According to r²SCAN, ε-iron monosilicide (space group P2_13, No. 198) (-3% [001] uniaxial strain) has a volume of 11 Å³/atom. At the PBEsol level, MnZn4 (space group Im-3m, No. 229) (+1% [001] uniaxial strain) (remark: not the ground state) shows a volume of 18 Å³/atom. At the r2SCAN+D3(BJ)-ATM level, YSc2AlN4 (space group I4/mmm, No. 139) (under 6 GPa) shows a volume of 11 Å³/atom. According to PBE+D3(BJ), ordered WSe1.75Te0.25 (space group Cm, No. 8) ((100)-plane biaxial strain: +2.4%) has a volume of 21 Å³/atom. At the PBEsol level, Fe3Ni (space group P4/mmm) shows a volume of 11 Å³/atom. According to PBEsol, ordered In0.5Ga0.5Sb (space group C222, No. 21) has a volume of 25 Å³/atom. According to PBEsol, HgGeO3 (space group R32, No. 155) (under 3 GPa) has a volume of 12 Å³/atom. At the PBEsol level, Y2HfGeO7 (space group Cm, No. 8) (-0.8% [010] uniaxial strain) shows a volume of 15 Å³/atom. According to PBE+D3(BJ), GaB2P3 (space group Cmc2_1, No. 36) ((100)-plane biaxial strain: -1.2%) has a volume of 14 Å³/atom. At the PBE+D3(BJ) level, NbReS2Se2 (space group P3m1, No. 156) shows a volume of 19 Å³/atom. Experiment gives unstrained TaSe2 (P63/mmc) a volume of 21.67 Å³/atom (diffraction). At the PBE+D3(BJ) level, 1T-TaSe2 (space group P-3m1) (-0.75% biaxial strain in the (0001) plane) shows a volume of 21 Å³/atom. According to SevenNet-0 (machine-learned potential), LaSc2BiO6 (space group R32, No. 155) has a volume of 14 Å³/atom.